Q: What does r2SCAN+rVV10 give for SnS (space group P2_1/m, no. 11)?
A: The formation energy is -0.5 eV per atom.
In the lab, SnS (Pnma) shows a formation enthalpy of -100 kJ/mol, or -0.5182 eV/atom (298 K).

Q: What does r2SCAN meta-GGA give for Os2O3Cl2 (space group Pmmm, no. 47)?
A: The formation energy is -0.8 eV per atom.

Q: What does r2SCAN meta-GGA give for MgZr2S3 (space group P-3m1, no. 164)?
A: The formation energy is -1.6 eV per atom.

Q: What does r2SCAN meta-GGA give for γ-MgH2 (space group Pbcn, no. 60)?
A: The formation energy is -0.3 eV per atom.
Experimentally, MgH2 (P42/mnm) has a formation enthalpy of -75.3 kJ/mol, or -0.26 eV/atom (298.15 K).

Task: estimate the r2SCAN meta-GGA result for Li2BAsO4 (space group Cc).
Answer: formation energy -2.1 eV per atom

Task: estimate the r2SCAN meta-GGA result for ThAu2In (space group Fm-3m, no. 225).
Answer: formation energy -0.7 eV per atom

Q: What does r2SCAN meta-GGA give for BaPaP2 (space group Fd-3m, no. 227)?
A: The formation energy is -1.4 eV per atom.

Task: estimate the r2SCAN+U result for perovskite MnTiO3.
Answer: formation energy -2.8 eV per atom
In experiments on MnTiO3 (R-3), the formation enthalpy is -1358.5 kJ/mol (298 K).

Task: estimate the r2SCAN meta-GGA result for V3Ga2Al7 (space group I4/mmm, no. 139).
Answer: formation energy -0.3 eV per atom

Task: estimate the r2SCAN+rVV10 result for Tl2CdSe2 (space group Pmc21).
Answer: formation energy -0.5 eV per atom

Q: What does r2SCAN meta-GGA give for Nb2MoAu2 (space group I4/mmm, no. 139)?
A: The formation energy is -0.2 eV per atom.

Q: What does r2SCAN meta-GGA give for Li2TiGeB2O8 (space group I-4, no. 82)?
A: The formation energy is -2.5 eV per atom.

Q: What does r2SCAN+rVV10 give for NaAuSe (space group Cmcm, no. 63)?
A: The formation energy is -0.7 eV per atom.

Task: estimate the DFT (PBE) result for SrAg (space group Cmcm, no. 63).
Answer: formation energy -0.3 eV per atom

Q: What does r2SCAN+rVV10 give for Zn2PoO3Br2 (space group Pccn)?
A: The formation energy is -1.2 eV per atom.

Q: What does r2SCAN meta-GGA give for YHg2Pb (space group P4/mmm)?
A: The formation energy is -0.4 eV per atom.

Task: estimate the r2SCAN+rVV10 result for Li4Sr3Bi4 (space group Immm, no. 71).
Answer: formation energy -0.9 eV per atom

Task: estimate the r2SCAN+rVV10 result for NaSc4Se5 (space group R3m, no. 160).
Answer: formation energy -1.8 eV per atom

Task: estimate the r2SCAN+rVV10 result for Li2CuAs (space group F-43m, no. 216).
Answer: formation energy -0.5 eV per atom

Q: What does r2SCAN meta-GGA give for Ac3Al2S7 (space group P63)?
A: The formation energy is -2.0 eV per atom.

Task: estimate the r2SCAN+rVV10 result for CsLi3S2 (space group C2/m, no. 12).
Answer: formation energy -1.4 eV per atom

Task: estimate the r2SCAN meta-GGA result for SrCu4Ag (space group Cmmm, no. 65).
Answer: formation energy -0.1 eV per atom

Q: What does r2SCAN meta-GGA give for Na2Au (space group P6/mmm)?
A: The formation energy is -0.2 eV per atom.

Task: estimate the r2SCAN meta-GGA result for KNi3In5 (space group P6/mmm, no. 191).
Answer: formation energy -0.2 eV per atom

Q: What does r2SCAN+rVV10 give for La4CTe4 (space group P-43m, no. 215)?
A: The formation energy is -1.4 eV per atom.

Q: What does r2SCAN meta-GGA give for Ba3CaTi4O12 (space group Pmm2, no. 25)?
A: The formation energy is -3.4 eV per atom.

Task: estimate the PBE0 result for pyrochlore Y2Ti2O7 (space group Fd-3m, no. 227).
Answer: formation energy -3.5 eV per atom
As measured, Y2Ti2O7 (Fd-3m) has a formation enthalpy of -3870 kJ/mol (powder, 298.15 K, oxide melt solution calorimetry).

Q: What does r2SCAN+rVV10 give for LiTlBi2 (space group P4/mmm)?
A: The formation energy is -0.1 eV per atom.

Q: What does r2SCAN+rVV10 give for Li4Br3Cl (space group R-3m, no. 166)?
A: The formation energy is -1.8 eV per atom.

Q: What does r2SCAN+U give for NiMnO2 (space group Fd-3m, no. 227)?
A: The formation energy is -1.6 eV per atom.

Task: estimate the r2SCAN+rVV10 result for Mg2SiSe4 (space group Pnma).
Answer: formation energy -1.1 eV per atom

Task: estimate the r2SCAN meta-GGA result for CaGa2Ge2O8 (space group P2_1/c, no. 14).
Answer: formation energy -2.2 eV per atom